[r2SCAN] Fe2Co2Ge (R-3m), (01-15) surface: surface energy = 1.98 J/m2
[r2SCANh] Ga2Si2O7 (P2_1/c): calculated band gap = 5.65 eV
[r2SCAN] V4Mo3Al (R3m): shear modulus = 73 GPa, Young's modulus = 194 GPa
[the RPA on the volume (on r2SCAN's orbitals)] RbBaSiO3(OH) (P21): volume by the RPA = 15.75 Å³ per atom
[evGW0 from r2SCAN] HgC4H10S2 (C2/c): least direct gap by evGW0 = 5.17 eV
[r2SCAN] Mg2Si2SbP3 (C2): bulk modulus = 69 GPa
[r2SCAN] Ba2CaSeO6 (Fm-3m): density = 5.89 g/cm³, energy above competing phases = -58 meV/atom, cohesive energy = 4.95 eV/atom
[r2SCAN] half-Heusler TiPdSn (F-43m): volume = 19.6 Å³/atom
[PBE0] GaV3O8 (Cm): formation energy = -2.40 eV/atom
[r2SCAN] NbNiGe (Pnma): volume = 14.1 Å³/atom
[HSE06] MgAl2O4 (Cmcm): calculated band gap = 7.13 eV
[r2SCAN] Ba2BiIrO6 (R-3): bulk modulus = 137 GPa
[a photovoltaic cell's simulation (drift-diffusion, with HSE06's gap and AMSET on r2SCAN's bands)] Er3ScS6 (P21/m): cell efficiency under the laser at 450 nm = 35.7 %, fill factor under the laser at 450 nm = 82 %, short-circuit current per watt under the laser at 450 nm = 330 mA/W, open-circuit voltage under the laser at 450 nm = 1.32 V
[r2SCAN] ZnTe: shear modulus = 25 GPa, Young's modulus = 65 GPa [experimental value: shear modulus 23.4 GPa, Young's modulus 61 GPa (literature aggregate value)]
[r2SCAN] BaCaTe4 (I422), (112) surface: ionization potential = 4.00 eV
[r2SCAN] Sc3SiTe2 (C2/m): bulk modulus = 70 GPa